Within SCAN, Ti₄VN₅ in R3̄m (remark: doubtful: it includes the strain energy of another functional's geometry) is found to have a heat of formation of -1.83 eV per atom.

Measurements on BaTiO3 (Pm-3m) find a volume of 13.14 Å³/atom (298 K, diffraction). cubic perovskite barium metatitanate (relaxed from Pmmm) was studied in rigid-ion Morse (force field), where its volume equals 12.8 A^3/atom.

Within PBE, Sc₂GaN₃ in Immm (pressure: 5 GPa) is found to have a volume of 10.8 A^3/atom.

Sn₃SiGe₄ in P3m1 (-2.4% (112̄0) biaxial strain) was studied in GFN1-xTB (tight binding), where its volume equals 26.5 A^3/atom.

TlInSeTe in Ima2 (+2% (010) biaxial strain) was studied in PBE, where its volume equals 33.3 A^3/atom.

Within PBE, HgZnSTe in R3m (at 2 GPa) is found to have an a-axis lattice constant of 4.252 Å, a c lattice constant of 20.66 Å, a ρ of 6.555 g/cm^3, a mean nearest-neighbour distance of 2.462 Å, a distance from tellurium to the closest atom in its first coordination shell of 2.618 Å and a longest Te bond length in the first coordination shell of 2.797 Å.

Within PET-OMat-S+D3(BJ) (machine-learned potential), BeGa2O4 in P21/m (+1.2% biaxial strain in the (001) plane) is found to have a lowest zone-center optical phonon frequency (negative if imaginary) of 76.22 1/cm.

Experimentally, Li2CO3 (C2/c) has an optical gap of 7.5 eV (roughly, between 7.1 and 7.6 eV by the onset's assumed shape, at 295 K, by reflection electron energy loss spectroscopy). Within HSE06, Li2CO3 in C2/c is found to have a theoretical band-gap energy of 6.94 eV.

Within r²SCAN, Al2PAs in Ima2 is found to have a volume of 21.7 A^3/atom.

Within WC, TiNbGe₂ in Pmm2 is found to have a heat of formation of -0.39 eV per atom.

Within PBE+D3, GeSi₂N₄ in Imma (uniaxial [100] strain of +1.2%) is found to have a theoretical band-gap energy of 1.77 eV.

Within HSE06@PBE, MgCaO₂ in R3̄m (+2% (112̄0) biaxial strain) is found to have a theoretical smallest direct gap of 5.949 eV.